Calculated properties

We ran r2SCAN meta-GGA on Sr3ScInSb4 [Cc] and found that its enthalpy of formation is -1.03 eV per atom. When YbHgCl2 [P-3m1] (start: HSE06) is calculated with GW (G₀W₀@HSE06), the calculated bandgap energy is 2.72 eV. When Rb2ZnCr2Se4 [P42/nnm] is calculated with r2SCAN+rVV10, the bulk modulus is 25 GPa. When MgAl2GeC3 [Pnma] is calculated with r2SCAN meta-GGA, the net magnetization is 0.00 μ_B/atom. When 1T-Li2NiO2 is calculated with r2SCAN+U, the atomic volume is 8.3 Å³ per atom. Measurements on Li2NiO2 (Immm) find a volume of 9.39 Å³/atom (diffraction). When MoSi3 [I4/mmm] is calculated with r2SCAN meta-GGA, the atomic volume is 15.3 Å³ per atom. We ran a fit to the RPA's screening (on r2SCAN's bands) on K2NiF4-type calcium orthosilicate and found that its inverse screening length is 1.52 Å⁻¹. When CuMg3SbF5 [P4/nbm] is calculated with r2SCAN+rVV10, the crystallographic density Dx is 4.31 g/cm^3, the E_compound − E_competing phases is 231 meV/atom, the cohesion energy is 4.40 eV per atom and the density of states at the Fermi energy is 0.08 per eV per atom. When BeSn2N2 [P63/mmc] is calculated with r2SCAN+rVV10, the atomic volume is 18.0 Å³ per atom. When Na2Co2WO6 [R3m] is calculated with r2SCAN+U, the calculated direct band gap is 2.72 eV. When K6OSe2 [Cmce] is calculated with r2SCAN meta-GGA, the crystallographic density Dx is 2.42 g/cm^3, the E_compound − E_competing phases is 33 meV/atom and the cohesion energy is 2.67 eV per atom. When La2Cu2O5 [Pbam] is calculated with r2SCAN+U, the shear modulus G is 51 GPa and the Young's modulus is 138 GPa. When RbNaCoMnSe3 [C2/m] is calculated with r2SCAN meta-GGA, the atomic volume is 27.0 Å³ per atom. We ran HSE06 hybrid DFT on BiPoONF2 [Pmm2] and found that its calculated direct band gap is 1.73 eV. When Ba3CdZnSc2As2O5 [I-4m2] is calculated with r2SCAN meta-GGA, the net magnetization is 0.00 μ_B/atom. We ran r2SCAN+rVV10 on vanadium(IV) oxide(B) [C2/m] and found that its enthalpy of formation is -2.67 eV per atom. In the lab, V2O4 (P21/c) shows a formation enthalpy of -342 kcal/mol (298 K).